Calculated properties

When TmCoSn (Pnma) is calculated with DFT (PBE), the average volume per atom is 19.8 Å³/atom.

We ran DFT (PBE) on wurtzite cadmium sulphide and found that its average volume per atom is 25.9 Å³/atom. When it is measured, the volume is 25.12 Å³/atom (diffraction).

We ran r2SCAN meta-GGA on cobalt (Co) (Fm-3m) (P = 10 GPa) and found that its average volume per atom is 10.4 Å³/atom. In experiments on Co (Fm-3m) at ambient pressure, the volume is 11.17 Å³/atom (diffraction).

When LiNbO3-type zinc metastannate (R3c) ([11-20] axis strained uniaxially by -2%) is calculated with DFT (PBEsol), the average volume per atom is 11.2 Å³/atom.

We ran r2SCAN meta-GGA on Hf3Mo3C2N4 (P-3m1) (P = 5 GPa) and found that its average volume per atom is 11.2 Å³/atom.

When L21 MnCo2Si (P = 2.5 GPa) is calculated with DFT (PBE), the average volume per atom is 11.1 Å³/atom. Experimentally, MnCo2Si (Fm-3m) at ambient pressure has a volume of 11.09 Å³/atom (diffraction).

We ran PET-OMat-S (machine-learned potential) on SnSi3 (P-4m2) ((001) in-plane biaxial strain of -3%) and found that its average volume per atom is 23.0 Å³/atom.

When NaAlNBr (R3m) is calculated with rev-vdW-DF2, the average volume per atom is 23.2 Å³/atom.